Calculated properties

With DFT (PBEsol), we obtain for B2 MgAg [Pm3̄m] (under biaxial strain of +1.5% in the (001) plane) a density of states within about 0.2 eV of the Fermi level of 0.283 states/eV per atom and a mean Fermi velocity of 12.52 10⁵ m/s.

In the lab, TaC (NaCl type, Fm-3m) shows a density of 14.5 g/cm³ (X-ray density). Calculations on TaC [P6₃/mmc] (initial structure: wurtzite) with DFT (PBEsol) yield a density of 12.43 g/cm³, a mean distance to the nearest neighbour of 2.126 Å, a lattice constant a of 3.682 Å, a lattice constant c of 4.391 Å and a shortest distance from Ta to another atom of 2.126 Å.

When MgZnO2 (alloy, P63mc) is measured, the band gap is 4.5 eV (film). Calculations on MgZnO₂ [P4̄m2] (under biaxial strain of -2% in the (001) plane) with GW (G0W0@PBE) yield a calculated smallest direct gap of 3.865 eV.

With PBE+D3, we obtain for AlIn₂GaS₆ [R3] a hole mass (harmonic mean over directions) of 0.647 m_e.

Calculations on scheelite-type KTcO4 [I41/a] (at 3 GPa) with hybrid DFT (HSE06) yield a calculated smallest direct gap of 4.631 eV.

Calculations on Mn₃Fe₃GaBi [P6̄m2] (uniaxial [0001] strain of -3%) with AM05 yield a density of states within about 0.2 eV of the Fermi level of 0.882 states/eV per atom, a spin polarisation near the Fermi level of 12.50 % and a largest spin moment on one atom of 2.094 μB.

With MACE-MPA-0 (machine-learned potential), we obtain for B2NP [R3m] (remark: without LO-TO splitting) a highest zone-center phonon frequency of 767 cm-1.

With PET-OMat-S (machine-learned potential), we obtain for TaWMo₂P₄ [Pmm2] (remark: without LO-TO splitting) a highest zone-center phonon frequency of 431 cm-1.